Calculated properties

r2SCAN run on CuZnO2 [P3m1, No. 156] (remark: doubtful) finished: formation energy = -1.06 eV/atom
PBEsol run on rutile magnesium fluoride [P42/mnm, No. 136], lattice parameters set to FeF2 values finished: elastic constant C33 = 129.5 GPa, elastic constant C44 = 47.22 GPa; vs measured: unstrained MgF2 (P42/mnm): C44 56.5 GPa (single crystal); unstrained MgF2 (tetragonal, P42/mnm): C33 199 GPa (single crystal, 298 K)
PBE run on Hf3ZrO8 [P-4m2, No. 115] finished: lattice constant a = 3.597 Å, lattice constant c = 10.48 Å, density = 9.239 g/cm³, mean distance to the nearest neighbour = 2.068 Å, shortest distance from Zr to its first shell of neighbours = 2.075 Å, longest distance from Zr to its first shell of neighbours = 2.075 Å
PBE run on Mg3CdZn4O8 [Pm, No. 6], at 12 gigapascals finished: lattice constant a = 5.143 Å, lattice constant b = 6.542 Å, lattice constant c = 5.597 Å, density = 5.069 g/cm³, mean distance to the nearest neighbour = 1.946 Å, shortest distance from O to its first shell of neighbours = 1.900 Å
r2SCAN run on Li2O3 [Pn-3m] finished: density = 2.377 g/cm³, mean distance to the nearest neighbour = 1.915 Å, lattice constant a = 4.421 Å, mean distance from the Li site to its 6 nearest neighbours = 1.915 Å
r2SCAN run on Ti3Co5 [Im-3m, No. 229] (remark: doubtful: it includes the strain energy of another functional's geometry) finished: formation energy = -0.24 eV/atom
r2SCAN run on HfZr2TiO8 [I-42m, No. 121], uniaxially strained by +3% along [100], zero transverse strain finished: mean distance to the nearest neighbour = 1.993 Å, shortest distance from Zr to its first shell of neighbours = 2.066 Å, longest distance from Zr to its first shell of neighbours = 2.083 Å
revPBE run on CoPdGe2 [P21] finished: theoretical band gap = 0.00 eV
SevenNet-0 (machine-learned potential) run on dicobalt boride [I4/mcm, No. 140], (001) biaxial strain, ε = +2% finished: energy relative to the unstrained cell = 7.120 meV/atom, mean in-plane stress, positive in tension = 6.090 GPa
PBEsol run on AuAgMg2 [Fm-3m, No. 225] finished: density of states within about 0.2 eV of the Fermi level = 0.266 states/eV per atom, mean Fermi velocity = 12.77 10⁵ m/s, shear modulus (Hill average) = 32.93 GPa, Young's modulus (Hill average) = 87.44 GPa, elastic constant C11 = 102.3 GPa, elastic constant C12 = 75.55 GPa
PBE run on SrCaFe2O6 [P4/mmm], -3% biaxial strain in the (100) plane finished: lattice constant c = 7.397 Å, density = 5.194 g/cm³, mean distance to the nearest neighbour = 2.021 Å, shortest distance from Ca to its first shell of neighbours = 2.570 Å, longest distance from Ca to its first shell of neighbours = 2.694 Å, strain normal to the (100) plane = 2.423 %
PBEsol run on Ga2AlSb3 [P3m1, No. 156] finished: lattice constant a = 4.340 Å, lattice constant c = 10.60 Å, density = 5.104 g/cm³, mean distance to the nearest neighbour = 2.650 Å
PBE run on cubic barium zirconate, +1.6% (110) biaxial strain, out-of-plane dimension fixed finished: lowest optical phonon at the zone centre (negative if imaginary) = 72.23 cm⁻¹, mean electronic relative permittivity = 4.888; vs measured: unstrained BaZrO3 (Pm-3m): electronic permittivity 4
PBEsol+D3(BJ) run on B8 aluminum arsenide finished: theoretical band gap = 0.00 eV; vs measured: AlAs (F-43m): band gap 2.16 eV (298 K)
rSCAN run on Sn3SiO8 [Immm], +2.25% biaxial strain in the (001) plane finished: hole mass (harmonic mean over directions) = 1.503 m_e
PET-OMat-S+D3(BJ) (machine-learned potential) run on Sb2Se3 [Pnma], -0.75% biaxial strain in the (100) plane finished: energy relative to the unstrained cell = 0.670 meV/atom, mean in-plane stress, positive in tension = -0.566 GPa
r2SCAN+rVV10 run on CoNiCuAl3 [Cmcm], at 9 GPa finished: density of states within about 0.4 eV of the Fermi level = 0.443 states/eV per atom
r2SCAN run on BaCr2O4 [Pmn21, No. 31] finished: net magnetic moment = 0.00 μB/atom
PBE run on WMoS4, 2D slab, in-plane ε_xx = ε_yy = +0.75% finished: theoretical band gap = 1.52 eV
PBE run on HfVAlC [P3m1, No. 156], P3m1 configuration, 50% heteroatomic pairs finished: density = 7.767 g/cm³, mean distance to the nearest neighbour = 2.303 Å, lattice constant a = 3.090 Å, lattice constant c = 27.75 Å
PBEsol run on Cd2PI [R3m, No. 160], +2% strain applied along the [1-100] axis finished: lattice constant a = 4.395 Å, lattice constant c = 22.54 Å, density = 5.135 g/cm³, mean distance to the nearest neighbour = 2.588 Å, shortest distance from P to its first shell of neighbours = 2.437 Å, longest distance from P to its first shell of neighbours = 2.526 Å
WC run on D019 Ti3Sn [P63/mmc], at 6 GPa finished: density of states within about 0.2 eV of the Fermi level = 0.984 states/eV per atom
PBEsol run on YInN2 [R-3m] finished: mean electron effective mass = 0.18 m_e
MACE-MPA-0 (machine-learned potential) run on LaLuTa2O8 [P2] (remark: without LO-TO splitting) finished: highest zone-center phonon frequency = 772 cm-1
PET-OMat-S (machine-learned potential) run on bismuth monotelluride [Fm-3m, No. 225] (remark: doubtful: it includes the strain energy of another functional's geometry) finished: formation energy = -0.02 eV/atom; vs measured: BiTe (P-3m1): formation enthalpy -34 kJ/mol (298 K, EMF of concentration cells)
PBEsol run on GeSi2C2Sn [P3m1, No. 156], +2.25% (0001) biaxial strain, out-of-plane dimension fixed finished: mean distance to the nearest neighbour = 2.111 Å, shortest distance from C to its first shell of neighbours = 1.898 Å, longest distance from C to its first shell of neighbours = 2.217 Å
r2SCAN run on TaSi2CGe2 [Cm] (remark: doubtful) finished: density of states within about 0.2 eV of the Fermi level = 0.407 states/eV per atom
r2SCAN run on WCoCuAl [P4mm, No. 99], +1% strain applied along the [100] axis finished: density of states within about 0.2 eV of the Fermi level = 0.500 states/eV per atom, mean Fermi velocity = 4.011 10⁵ m/s, energy relative to the unstrained cell = 0.829 meV/atom, uniaxial stress, positive in tension = 2.114 GPa
PBEsol run on C2SiN4 [Imma] finished: density = 3.680 g/cm³, mean distance to the nearest neighbour = 1.522 Å, lattice constant a = 4.799 Å, lattice constant b = 5.320 Å, lattice constant c = 7.643 Å, mean distance from the C site to its first shell of neighbours = 1.721 Å
vdW-DF run on Al2SeS [P-6m2, No. 187] finished: hole mass (harmonic mean over directions) = 0.666 m_e
rSCAN run on wolframite-type scandium niobate [P2/c, No. 13], (001) biaxial strain, ε = +1% finished: volume = 11.9 Å³/atom
SevenNet-0 (machine-learned potential) run on HfTiSi2 [Pmn21], +2% uniaxial strain along [100], other dimensions held finished: energy relative to the unstrained cell = 4.260 meV/atom, uniaxial stress, positive in tension = 4.168 GPa